DFT results

crystal & symmetry & system & method & remark & result & observed \\
\hline
CrCsTe2 & C2/m & - & DFT-HSE06 & - & largest spin moment on one atom 3.439 μB & - \\
FeAgS2 & I-42d & neutral sulfur-on-silver antisite (S_{Ag}), simulation box of 40 atoms & r2SCAN+rVV10 & - & net spin moment of the cell 1 μB; largest spin moment on one atom 3.468 μB & - \\
Mo4Zr (1 0 0) surface & I4/m & 7.2 Å thick film & DFT-HSE06 & - & density of states within about 0.2 eV of the Fermi level 0.638 states/eV per atom & - \\
Co4ZrGe6 (0 0 1) surface & I-42m & 12.8 Å thick film & r2SCAN+rVV10 & - & surface energy 1.51 J/m² & - \\
wurtzite ZnTe & P63mc & P substituting for Te, 1 in 18 & DFT-HSE06 & - & calculated widest gap near the Fermi level 2.251 eV; calculated gap between filled and empty levels 0.000 eV & ZnTe (P63mc): band gap 2.3 eV (nanostructure, micro-photoluminescence of single nanowires at room temperature) \\
gamma-Y2Si2O7 & P2_1/c & titanium substituting for yttrium (Ti_{Y}), on 1 of 8 sublattice sites & DD-r2SCANH & doubtful & calculated widest gap near the Fermi level 5.652 eV & - \\
Mg3La3Pt2Pd & P-62m & (10-10) surface, 19.8 Å film & WC & - & density of states within about 0.2 eV of the Fermi level 0.830 states/eV per atom & - \\
Al3Pd5 & Pbam & gold substituting for palladium (Au_{Pd}) (next to 5 Al and 7 Pd), on 1 of 20 sublattice sites & rMS-RPBEl & doubtful: it includes the strain energy of another functional's geometry & substitution energy 0.69 eV & - \\
Ni2CoRu (11-20) surface & R-3m & 3.8 Å thick film & DFT-HSE06 & - & net moment 1.52 μB per atom & - \\
TiCu2Te3 & P2_1/m & two-dimensional structure, layer count 1 & r2SCAN+SOC & - & density of states within about 0.2 eV of the Fermi level 0.199 states/eV per atom & - \\
Hf2C & Fd-3m & - & r2SCAN+SOC & - & density of states within about 0.4 eV of the Fermi level 0.373 states/eV per atom & - \\
SnAlZn2Ba (1 0 0) surface & I4mm & 9.2 Å thick film & DFT-HSE06 & - & density of states within about 0.2 eV of the Fermi level 0.387 states/eV per atom & - \\